Simulation summary

With MACE-MPA-0 (machine-learned potential), we obtain for MgSc2ZrN4 (I-42m) a ΔE_f of -1.5 eV atom⁻¹.
Calculations on alpha-AgAlO2 (at 12 GPa) with HSE06+BSE yield an electron–hole binding energy of the lowest direct excitonic state of 0.413 eV, a lowest bright exciton energy of 3.863 eV and a n(589 nm) with excitonic effects of 2.478.
Calculations on Ba1 O6 Se1 W1 (#143) with r²SCAN yield a ΔE_f of -2.1 eV atom⁻¹.
With r2SCAN+D3(BJ), we obtain for Ca2 I1 O6 Tl1 (#146) an atomic volume of 15 Å³/atom.
Calculations on Cd3Hg3S2Se4 (P3m1) with r²SCAN (remark: without LO-TO splitting) yield a highest phonon wavenumber at q = 0 (without LO–TO splitting) of 277 1/cm.
With r²SCAN, we obtain for C2 Ge2 Ti3 V1 (#156) a cell parameter a of 3.059 angstrom, a unit-cell edge length c of 12.71 angstrom, a ρ of 5.865 g/cm³ and a mean NN distance of 2.241 angstrom.
With PBEsol+DMFT, we obtain for La1 Mg1 Ni2 P2 (#164) (-1.5% biaxial strain in the (11-20) plane, other dimensions held) a largest screened d-shell local moment in the paramagnetic phase of 0.065 μ_B, a maximum equal-time d-shell moment of 0.945 μ_B and a quasiparticle mass renormalization of 1.192.
With HSE, we obtain for Fe1 Ni1 Pt2 (#123) a net magnetization of 1.4 μB/atom.
Calculations on Ba1 Ga1 Sb1 (#156) with DFT-LDA (remark: without LO-TO splitting) yield a highest phonon wavenumber at q = 0 (without LO–TO splitting) of 170 1/cm.
Calculations on Ba1 F1 Mg1 P1 (#129) with DFT-LDA yield an atomic volume of 21 Å³/atom.
Calculations on Cd2 Pb2 S3 Se1 (#5) with GGA-PBEsol yield a modulus of rigidity (Hill average) of 27.57 GPa, a Hill-averaged Young's modulus of 72.15 GPa, a ν (Hill average) of 0.308, a longitudinal wave speed c_L in a polycrystal of 3.696 km/s and a v_t (polycrystal) of 1.946 km/s.
With r²SCAN, we obtain for Ca2 Zn3 (#164) a DOS near E_F (about ±0.2 eV) of 0.595 states/eV per atom, a direction-averaged Drude plasma frequency of 5.179 eV, a basal-plane Drude plasma energy ħω_p of 5.633 eV, a bulk resistivity × MFP, directional mean of 13.86 10⁻¹⁶ Ω m², a basal-plane ρλ of 12.46 10⁻¹⁶ Ω m² and a c-axis resistivity–mean free path product of 17.89 10⁻¹⁶ Ω m².
Calculations on Au2 Br4 Cs5 Rb1 (#5) with GGA-PBEsol yield a computed bandgap of 3.2 eV.
With r²SCAN, we obtain for Hf1 N4 Ta3 (#47) a DOS near E_F (about ±0.2 eV) of 0.384 states/eV per atom.
Calculations on Ge3 Si2 Sr3 Zn1 (#189) with r²SCAN yield a ρ of 4.579 g/cm³, a mean NN distance of 2.688 angstrom, a cell parameter a of 7.344 angstrom, a unit-cell edge length c of 4.677 angstrom and a mean distance between the germanium site and the 12 closest atoms of 3.315 angstrom.
With r²SCAN, we obtain for kesterite Ag2ZnSnTe4 (+2.25% biaxial strain in the (001) plane, other dimensions held) (remark: without LO-TO splitting) a highest phonon wavenumber at q = 0 (without LO–TO splitting) of 169 1/cm.
Calculations on Ag2 Ba1 In2 Mg1 (#164) with r²SCAN yield a DOS near E_F (about ±0.2 eV) of 0.469 states/eV per atom, a direction-averaged Drude plasma frequency of 4.696 eV, a basal-plane Drude plasma energy ħω_p of 5.593 eV, a bare c-axis plasma frequency ω_p,c of 1.899 eV, a bulk resistivity × MFP, directional mean of 17.32 10⁻¹⁶ Ω m² and a basal-plane ρλ of 12.53 10⁻¹⁶ Ω m².
Calculations on Cd3 Pb1 Se4 (#47) with r²SCAN yield a DOS near E_F (about ±0.2 eV) of 0.094 states/eV per atom.
With GGA-PBEsol, we obtain for Al2 As2 In1 P1 (#156) a bulk modulus K of 70 GPa.
Calculations on Cd1 Mg3 S2 Te2 (#6) (-1.5% biaxial strain in the (001) plane) with GGA-PBEsol yield a computed bandgap of 0.8 eV.
Calculations on Mg2 N2 Zn1 (#139) (+2% uniaxial strain along [100]) with WC yield a computed minimum direct band gap of 0.405 eV.
With PET-OMat-S+D3(BJ) (machine-learned potential), we obtain for zinc-blende AlP (#216) (+2.4% uniaxial strain along [111]) an atomic volume of 21 Å³/atom.
With HSE, we obtain for TiAgB (Cmcm) (+2.4% biaxial strain in the (100) plane) (remark: without LO-TO splitting) a highest phonon wavenumber at q = 0 (without LO–TO splitting) of 784 1/cm.
Calculations on Hf2SnZrSe8 (P3m1) with rVV10 yield an atomic volume of 26 Å³/atom.
With SevenNet-l3i5 (machine-learned potential), we obtain for Hf2 Ru1 Ta1 (#123) (remark: without LO-TO splitting) a highest phonon wavenumber at q = 0 (without LO–TO splitting) of 159 1/cm.
With r²SCAN, we obtain for Cd2 Mg3 S2 Te3 (#160) (+1% biaxial strain in the (0001) plane) a computed bandgap of 1.1 eV.
Calculations on KNa2VO8 (I-42m) with r²SCAN yield a ρ of 2.885 g/cm³, a mean NN distance of 1.749 angstrom, a cell parameter a of 6.320 angstrom, a unit-cell edge length c of 7.609 angstrom, an avg. distance from K to its 4 NNs of 2.573 angstrom and an avg. distance from Na to its 4 NNs of 2.459 angstrom.
Calculations on WSe3 (Im-3) with vdW-DF3-opt2 yield an atomic volume of 22 Å³/atom.
Calculations on KNO2 (Amm2) with LAK yield an atomic volume of 15 Å³/atom. Measurements on KNO2 (Cm) find a volume of 18.41 Å³/atom (diffraction).
Calculations on Nb1 O5 P1 (#129) (on the lattice of NbAsO5) with HSE yield a computed bandgap of 4.7 eV.
Calculations on CaPb2SnTe4 (P4/mmm) with DFT-LDA yield a computed minimum direct band gap of 0.754 eV.
With DFT-LDA, we obtain for K6F4BrCl (C2/m) an atomic volume of 22 Å³/atom.